DFT results

Formula & Space group & Functional & Lattice constant a [Å] & Lattice constant b [Å] & Lattice constant c [Å] & Cell angle β [degrees] & experimental value \\
\hline
beta-Ag2Te & P21/c & revPBE+D3 & 7.960 & 4.345 & 8.978 & 123.76 & a = 8.162, b = 4.467, c = 8.973 Å (monoclinic beta phase, P21/c setting, on the paper's own axes) \\